First-principles data

With r2SCAN, we obtain for zirconium niobium carbide (Zr2NbC2) (C2/m) a net magnetic moment μ of 0.00 μB per atom. As measured, Li3AlH6 (R-3) has a formation enthalpy of -298.5 kJ/mol (least negative of the experimental literature values in a review). Calculations on lithium aluminum hydride (Li3AlH6) (R-3) with r2SCAN yield a formation energy from the elements of -0.34 eV/atom. Calculations on the (010) surface plane of strontium indium tantalum oxide (Sr2InTaO6) (P21/c) with r2SCAN yield a specific surface energy of 1.36 J/m2. With r2SCAN, we obtain for the La-Cu-Al compound La3Cu9Al2 (Immm) a degree of current spin polarization (negative when minority-spin dominated) of 0.00 %, a smallest principal value of the plasma frequency tensor of 2.98 eV, a ħω_p (largest principal component) of 4.21 eV, a resistivity × mean free path (ρλ) of 17.3 10⁻¹⁶ Ω m², a ρλ along the best axis of 12.2 10⁻¹⁶ Ω m² and a ρ0λ along the worst transport axis of 22.9 10⁻¹⁶ Ω m². Calculations on the (110) surface plane of calcium gallium nitride (Ca7Ga3N2) (Cmmm) with r2SCAN yield a specific surface energy of 0.73 J/m2. Calculations on scandium palladium germanide (Sc2PdGe) (P21/m) with r2SCAN yield a net magnetic moment μ of 0.00 μB per atom. Calculations on copper indium selenide (Cu2InSe3) (Cc) with r2SCAN+rVV10, for its lowest face yield a surface formation energy per unit area of 0.59 J/m2 and an electron work function of 5.39 eV. Calculations on aluminum bismuth arsenide (Al4Bi3As) (I-42m) with HSE06 yield a computed Eg^dir of 0.76 eV. Calculations on a Bi-for-Te substitution in Zn2TeSe (P-4m2) with r2SCAN+rVV10, against HSE06's band edges yield an acceptor ionization energy of 0.89 eV and a depth of the defect's deepest level from the nearer band edge of 0.89 eV. With r2SCAN, we obtain for the (116) surface plane of W-Mo compound W2Mo3 (I4/mmm) a specific surface energy of 3.48 J/m2. Calculations on the (010) surface plane of rubidium zirconium oxide (Rb2ZrO3) (Pnma) with r2SCAN+rVV10 yield a specific surface energy of 0.54 J/m2. With r2SCAN+U, we obtain for iron oxide (Fe9O10) (P-1) a ρ of 5.55 g/cm3 and an energy relative to the most stable decomposition products of 42 meV atom⁻¹. Calculations on the Ni-Ga compound Ni7Ga3 (C2/m) with r2SCAN yield a modulus of elasticity in shear of 79 GPa and a Young modulus of 209 GPa. Calculations on lead zirconium titanium oxide (Pb5Zr3Ti2O15) (Cm) with py-sc-fermi, on r2SCAN's energies with HSE06's band edges yield a Fermi level position above the valence band edge at 300 K of 0.99 eV, a log₁₀ of the hole density p (cm⁻³) at 300 K of 2.9 and a common logarithm of the number of dissolved acceptor impurity atoms per cubic centimetre of 19.1. With r2SCAN+rVV10, we obtain for Ac2SnI2 (R-3m) an incompressibility of 21 GPa. Calculations on NbIn11Zn12Ag12Se36 (Cm) with r2SCAN+rVV10 yield a formation energy from the elements of -0.58 eV/atom. With a learned potential (on structures that it relaxed and DFT didn't), we obtain for LuScTa2O8 (P2) (ion: H, by: interstitial, directions: 3) a MLIP hydrogen interstitial migration energy for three-dimensional diffusion of 1.046 eV. With r2SCAN, we obtain for TiZn2Ga (P4/mmm) an incompressibility of 118 GPa. With the study of adsorption in BEEF-vdW (on RPBE's structures), we obtain for the (100) surface of Cu3Ru4O12 (Im-3) a Bayesian error estimate σ for the adsorption energy of oxygen (BEEF-vdW) of 0.21 eV, a BEEF-vdW ensemble spread in ΔE_ads(OOH) of 0.34 eV and a σ_BEEF-vdW(ΔE_ads(O) − ΔE_ads(OOH)) of 0.19 eV. Calculations on the W-Cr compound W3Cr5 (Amm2) with r2SCAN yield a formation energy from the elements of 0.16 eV/atom. With HSE06, we obtain for Sm2Ge2O7 (C2/m) (remark: 4f levels left out) a computed electronic band gap of 5.73 eV. In experiments on InGe2SbTe5 (trigonal, P-3m1), the density is 6.4356 g/cm³ (X-ray density from lattice parameters). Calculations on InGe2SbTe5 (P3m1) (no spin) with r2SCAN+rVV10 yield a ρ of 6.32 g/cm3, a cohesive energy (E_coh) of 3.05 eV/atom and a D(EF) of 0.071 per eV per atom. Calculations on the (100) surface plane of La-Ag-Al compound LaAg2Al2 (P4/nmm) with r2SCAN yield a specific surface energy of 1.19 J/m2. In experiments on Fe2CoGa (Fm-3m), the volume is 11.99 Å³/atom (diffraction). Calculations on Fe2CoGa (F-43m) with r2SCAN yield a volume of 11.7 Å³/atom. With r2SCAN, against HSE06's band edges, we obtain for an Al-for-Ti substitution in yttrium titanium oxide (Y2Ti3O9) (Pnma) a donor level below the CBM of 3.06 eV, an acceptor ionization energy of 0.95 eV and a depth of the defect's deepest level from the nearer band edge of 0.95 eV. Calculations on barium gold silicide (BaAu3Si2) (C2/m) with r2SCAN with the RPA's correction yield a RPA-corrected average energy of a set of vacancies of 1.04 eV. Calculations on BaGe4O9 (P321) with HSE06 yield a computed electronic band gap of 5.22 eV. Calculations on strontium magnesium phosphide (Sr2MgP2) (Cmc21) with r2SCAN yield a net magnetic moment μ of 0.00 μB per atom. Calculations on the (0001) surface plane of Sm-Cd compound Sm2Cd7 (P-3m1) with RPBE (remark: on (0001), C next to Cd, O to Sm) yield a dissociative adsorption barrier of gas-phase CO2 (RPBE) of 1.144 eV and a RPBE transition-state energy for CO2 dissociation of 1.14 eV. Calculations on InCuSiS4(101) (I-4) with r2SCAN (remark: may be polar) yield a specific surface energy of 0.54 J/m2. With r2SCAN+rVV10, we obtain for CdZnGe2P4 (I-4) an incompressibility of 81 GPa. With a hydrogen-like model (on r2SCAN's band mass), we obtain for a Cl-for-N substitution in indium aluminum nitride (InAl2N3) (Cmc21) (remark: a hydrogen-like estimate) a donor level below the CBM (HSE06) of 0.04 eV and a HSE06 depth of the defect's deepest level from the nearer band edge of 0.16 eV.